Computed values

Calculations on In2Al3PAs4 [Imm2] with evGW@r2SCAN yield a computed direct band gap of 2.013 eV.
With HSE03, we obtain for AuNa5Cl4 [#12] a computed direct band gap of 3.119 eV.
With DD-r2SCANH, we obtain for ordered Mg0.5Cd0.5S [#115] a computed direct band gap of 3.658 eV.
In experiments on TiO2 (anatase, I41/amd), the smallest direct gap is 3.98 eV (experiment quoted from earlier work). With vdW-DF-C09, we obtain for cubic TiO2 [#225] a computed direct band gap of 1.846 eV.
With DD-r2SCANH, we obtain for InCdKCl6 [#149] a computed direct band gap of 6.934 eV.
With TASK, we obtain for C16H10HgN4S4 [#5] a computed direct band gap of 3.235 eV.
With SCAN0, we obtain for Sc2Te3 [#70] ([100], [001] shear strain component = +1.2%) a computed direct band gap of 1.504 eV.
Calculations on LiAsO2 [P4/nmm] with mBEEF yield a computed direct band gap of 1.175 eV.
With HSE06+D3(BJ), we obtain for C10H10Fe [P21/c] (at 3 GPa) a computed direct band gap of 4.970 eV.
With PBEsol, we obtain for Ag6SbPS6 [#146] a computed direct band gap of 1.480 eV.
With HSE06+D3, we obtain for CH3Cl [#36] (pressurized to 1.5 GPa) a computed direct band gap of 7.410 eV.
Calculations on CdHg2O3 [#36] (at the lattice parameters of Hg2ZnO3) with rMS-RPBEl yield a computed direct band gap of 0.545 eV.
Calculations on CaPS3 [#148] with DD-RSH-CAM yield a computed direct band gap of 4.569 eV.
With HISS, we obtain for C4H4N8O2 [#14] a computed direct band gap of 4.127 eV and a harmonic average of the effective mass of holes over crystal directions of 3.509 m_e.
When unstrained ZrBaO3 (cubic perovskite, Pm-3m) is measured, the smallest direct gap is 4.89 eV (UV-visible transmittance). Calculations on cubic ZrBaO3 (under biaxial strain of -2% in the (110) plane) with HSE06 yield a computed direct band gap of 4.856 eV and a harmonic average of the effective mass of holes over crystal directions of 1.226 m_e.
Calculations on ordered Mg0.5Cd0.5S0.75Se0.25 [#160] (at the lattice parameters of Mg2Zn2S3Se) with DSH yield a computed direct band gap of 3.799 eV and a median of the optical transition energies of 8.587 eV.